Relaxed structures from a DFT study of GaAs (F-43m) with Al on 1.56% of the Ga sites (3.4×10²⁰ cm⁻³); periodic array of neutral dopants, at the undoped r2SCAN lattice

They can include metastable forms, forms that only their symmetry keeps from distorting, and reference structures, such as a clean host or a free molecule. Many lattices were held, and may come from another functional.

A doped cell (1 Al, 64 As and 63 Ga atoms), relaxed in r2SCAN on the undoped crystal's lattice:
128
Lattice="0 11.336 11.336 11.336 0 11.336 11.336 11.336 0" pbc="T T T"
Al 0 0 0
Ga 2.834 2.834 0.001
Ga 5.668 5.668 0
Ga 8.502 8.502 0.001
As 1.416 1.416 1.416
As 4.251 4.251 1.417
As 7.085 7.085 1.417
As 9.92 9.92 1.416
Ga 2.834 0.001 2.834
Ga 0.001 2.834 2.834
Ga 5.668 2.834 2.834
Ga 2.834 5.668 2.834
Ga 8.502 5.668 2.834
Ga 5.668 8.502 2.834
Ga 11.335 8.502 2.834
Ga 8.502 11.335 2.834
As 4.251 1.417 4.251
As 1.417 4.251 4.251
As 7.085 4.251 4.251
As 4.251 7.085 4.251
As 9.919 7.085 4.251
As 7.085 9.919 4.251
As 12.753 9.919 4.25
As 9.919 12.753 4.25
Ga 5.668 0 5.668
Ga 2.834 2.834 5.668
Ga 8.502 2.834 5.668
Ga 0 5.668 5.668
Ga 5.668 5.668 5.668
Ga 11.336 5.668 5.668
Ga 2.834 8.502 5.668
Ga 8.502 8.502 5.668
Ga 14.17 8.502 5.668
Ga 5.668 11.336 5.668
Ga 11.336 11.336 5.668
Ga 8.502 14.17 5.668
As 7.085 1.417 7.085
As 4.251 4.251 7.085
As 9.919 4.251 7.085
As 1.417 7.085 7.085
As 7.085 7.085 7.085
As 12.753 7.085 7.085
As 4.251 9.919 7.085
As 9.919 9.919 7.085
As 15.587 9.919 7.085
As 7.085 12.753 7.085
As 12.753 12.753 7.085
As 9.919 15.587 7.085
Ga 8.502 0.001 8.502
Ga 5.668 2.834 8.502
Ga 11.335 2.834 8.502
Ga 2.834 5.668 8.502
Ga 8.502 5.668 8.502
Ga 14.17 5.668 8.502
Ga 0.001 8.502 8.502
Ga 5.668 8.502 8.502
Ga 11.336 8.502 8.502
Ga 17.004 8.502 8.502
Ga 2.834 11.335 8.502
Ga 8.502 11.336 8.502
Ga 14.17 11.336 8.502
Ga 5.668 14.17 8.502
Ga 11.336 14.17 8.502
Ga 8.502 17.004 8.502
As 9.92 1.416 9.92
As 7.085 4.251 9.919
As 12.753 4.25 9.919
As 4.251 7.085 9.919
As 9.919 7.085 9.919
As 15.587 7.085 9.919
As 1.416 9.92 9.92
As 7.085 9.919 9.919
As 12.753 9.919 9.919
As 18.422 9.919 9.919
As 4.25 12.753 9.919
As 9.919 12.753 9.919
As 15.587 12.753 9.919
As 7.085 15.587 9.919
As 12.753 15.587 9.919
As 9.919 18.422 9.919
Ga 8.502 2.834 11.335
Ga 5.668 5.668 11.336
Ga 11.336 5.668 11.336
Ga 2.834 8.502 11.335
Ga 8.502 8.502 11.336
Ga 14.17 8.502 11.336
Ga 5.668 11.336 11.336
Ga 11.336 11.336 11.336
Ga 17.004 11.336 11.336
Ga 8.502 14.17 11.336
Ga 14.17 14.17 11.336
Ga 11.336 17.004 11.336
As 9.919 4.25 12.753
As 7.085 7.085 12.753
As 12.753 7.085 12.753
As 4.25 9.919 12.753
As 9.919 9.919 12.753
As 15.587 9.919 12.753
As 7.085 12.753 12.753
As 12.753 12.753 12.753
As 18.422 12.753 12.753
As 9.919 15.587 12.753
As 15.587 15.587 12.753
As 12.753 18.422 12.753
Ga 8.502 5.668 14.17
Ga 5.668 8.502 14.17
Ga 11.336 8.502 14.17
Ga 8.502 11.336 14.17
Ga 14.17 11.336 14.17
Ga 11.336 14.17 14.17
Ga 17.004 14.17 14.17
Ga 14.17 17.004 14.17
As 9.919 7.085 15.587
As 7.085 9.919 15.587
As 12.753 9.919 15.587
As 9.919 12.753 15.587
As 15.587 12.753 15.587
As 12.753 15.587 15.587
As 18.421 15.587 15.587
As 15.587 18.421 15.587
Ga 8.502 8.502 17.004
Ga 11.336 11.336 17.004
Ga 14.17 14.17 17.004
Ga 17.004 17.004 17.004
As 9.919 9.919 18.422
As 12.753 12.753 18.422
As 15.587 15.587 18.421
As 18.421 18.421 18.421
